## SnCaSr in Pnma
r²SCAN+rVV10 results
crystallographic density Dx: 3.96 g cm⁻³
decomposition energy (negative if stable): -36 meV atom⁻¹
atomisation energy per atom: 3.36 eV/atom

## Gd4CaO7 in P-1
r²SCAN results
bulk elastic modulus: 132 GPa

## GaInCuAgTe4 in I-4
r²SCAN+rVV10 results
E_f: -0.32 eV/atom

## RuCoNb in P63/mmc
r²SCAN results
shear modulus: 109 GPa
Young's modulus (Y): 285 GPa

## Zr3GaC2 in P63/mmc, dilute Cd solute
r²SCAN results
enthalpy of solution of Cd: 0.27 eV
cadmium solution energy E_sol at saturation: 0.36 eV
volume change per Cd solute atom: 4.4 Å^3

## Ga2Mn (110) surface in P4/mmm
r²SCAN results
surface energy σ: 1.25 J m-2

## Rb2Pb4O7 in P-1, (1-10) surface
r²SCAN results
surface energy σ: 0.47 J m-2

## ditellurium pentoxide (Te2O5) in P21, (101) slab
r²SCAN results
surface energy σ: 0.69 J m-2

## InCu2O4 in I41/a
r²SCAN+rVV10 results
crystallographic density Dx: 7.11 g cm⁻³
decomposition energy (negative if stable): -11 meV atom⁻¹
atomisation energy per atom: 4.35 eV/atom

## PtBiSe (100) surface in P213
the study of adsorption in BEEF-vdW (on RPBE's structures) results
BEEF-vdW ensemble spread of the O* binding energy: 0.34 eV
BEEF-vdW uncertainty in the adsorption energy of OOH: 0.33 eV
BEEF-vdW ensemble spread of the difference between the O* and OOH* binding energies: 0.30 eV

## WNa4O5 in P-1
r²SCAN+rVV10 results
shear modulus: 51 GPa
Young's modulus (Y): 125 GPa

## W2GdRbO8 in C2/c
r²SCAN+U results
remark: the magnetic order is undecided
largest atomic magnetic moment: 6.87 Bohr magnetons
magnetisation μ0M: 0.00 T
magnetic energy difference ΔE = E_other − EFM (lowest-energy other order): 0.0 meV per magnetic atom

## Li2Sn2S3 in C2/m, (110) surface
r²SCAN+rVV10 results
surface energy σ: 0.34 J m-2

## Sb2S in Pmmn
optB86b-vdW results
calculated band gap: 0.00 eV

## Fe5Ge2 in C2/m
r²SCAN results
largest atomic magnetic moment: 2.74 Bohr magnetons
magnetisation μ0M: 1.75 T
absolute DOS spin polarization at EF: 39 %
magnetic energy difference ΔE = E_other − EFM (lowest-energy other order): 73 meV per magnetic atom

## ZnTeO4 in P21/c
r²SCAN results
calculated band gap: 1.37 eV

## BiSr15Ge16O48 in I4mm
r²SCAN results
bulk elastic modulus: 185 GPa

## Sr3(BO3)2 in Pnnm, (013) surface
r²SCAN results
ionization energy: 4.39 eV

## La17FeSn6O36 in P1, (001) surface
r²SCAN results
surface energy σ: 0.57 J m-2

## Ga3SiCN3 in Pm, Zn_Ga
the study of a defect (r²SCAN, against HSE06's band edges) results
dopant formation energy at mid-gap: 1.20 eV

## Cd5TeS4 in I-4
HSE results
cell volume per atom: 27.2 Å3/atom

## alpha-Al2O3 in R-3c
DD-r²SCANH results
calculated band gap: 10.17 eV
observed: optical gap 8.7 eV (alpha (corundum), optical absorption)

## NiTa in R-3m
r²SCAN results
bulk elastic modulus: 230 GPa

## Ca3HgN in Pm-3m
GGA-PBEsol results
calculated band gap: 0.00 eV

## Er2Sr3O5Cl2 in I4/mmm
r²SCAN results
E_f: -3.31 eV/atom

## MgBi2S4 (0001) surface in R-3m
r²SCAN+rVV10 results
surface energy σ: 0.14 J m-2

## Ta2Zr3C5 in R-3m, S_i
r²SCAN results
remark: with one C atom pushed out of its site
relaxation volume of one S interstitial: 22.5 Å^3

## Zr4AlN3 (10-10) surface in P63/mmc
r²SCAN results
molecular H2O adsorption energy (DFT, r2SCAN): -0.83 eV

## MgSn(BO3)2 in R-3
derived from a search for surface states (r²SCAN) results
remark: may differ on a face or cut of like energy
surface-to-bulk band gap ratio (semilocal DFT): 66 %

## Pd5MnS in P4/mmm
r²SCAN+rVV10 results
E_f: -0.36 eV/atom

## Hf36Sn18GeP17 in P-3m1
r²SCAN results
magnetic moment per atom: 0.00 μB per atom

## Ga8CrV7O24 in P-3m1
r²SCAN+U results
cell volume per atom: 10.3 Å3/atom